DFT results

- chalcopyrite copper iron sulfide: r2SCAN gap slope with pressure -10.9 meV/GPa, calculated gap slope with log volume 0.91 eV, calculated least direct gap slope with log volume 0.70 eV, log moment slope with log volume 0.37, hydrostatic bulk modulus 83.6 GPa; vs expt.: bulk modulus 69.9 GPa (chalcopyrite, tetragonal, powder, high-pressure X-ray diffraction)